DFT results

## CsBrF6 [R-3m, rhombohedral], ε_biax = +0.75% in the (11-20) plane
HISS+SOC results
computed minimum direct energy gap: 5.822 eV
strain-induced change in total energy: 0.109 meV/atom
mean in-plane normal stress in the tension-positive convention: 0.112 GPa

## B2NP [P-4m2], -3% biaxial strain in the (110) plane
DFT (LDA) results
computed minimum direct energy gap: 0.943 eV

## montroydite (HgO), +1.12% [100]/[001] shear strain
r2SCAN+D3(BJ) results
remark: doubtful: two programs disagree under rVV10
computed minimum direct energy gap: 1.970 eV

## Ca3Tl3SeS2Cl3 [Cm, monoclinic], +2% [100] uniaxial strain
r2SCAN+rVV10 results
computed minimum direct energy gap: 3.065 eV

## chalcopyrite CuBS2
DFT (LDA) results
computed minimum direct energy gap: 1.613 eV
expt.: optical gap = 3.61 eV (at an unstated temperature, by diffuse reflectance, on a powder)

## Sr2SnO4 [P2_1/m, monoclinic], at a pressure of 4 GPa
DFT (LDA) results
computed minimum direct energy gap: 2.524 eV
expt.: Sr2SnO4 (Cmce) at ambient pressure: optical gap = 4.6 eV (roughly, at an unstated temperature, by optical absorption)

## Cs5H3F2 [C2/m, monoclinic], ε_biax = +2.4% in the (001) plane
PBE0-1/3 results
computed minimum direct energy gap: 5.178 eV

## MgHgZnCdTe4 [Cm, monoclinic], ε_biax = -2% in the (010) plane
hybrid DFT (HSE06) results
computed minimum direct energy gap: 1.398 eV
strain-induced change in total energy: 5.528 meV/atom
mean in-plane normal stress in the tension-positive convention: -1.308 GPa

## Al6PAs5 [P-4m2, tetragonal], at a pressure of 4 GPa
hybrid DFT (HSE06) results
computed minimum direct energy gap: 2.036 eV

## GaPO2S2 [P1, triclinic]
hybrid DFT (HSE06) results
computed minimum direct energy gap: 4.753 eV

## rutile SnO2 [P42/mnm], +2.4% uniaxial strain along [100]
optB88-vdW results
computed minimum direct energy gap: 0.383 eV
expt.: SnO2 (P42/mnm): band gap = 3.5 eV (n-type electrode)

## Pb4SSe2Te [R3m]
PBE0 results
computed minimum direct energy gap: 1.481 eV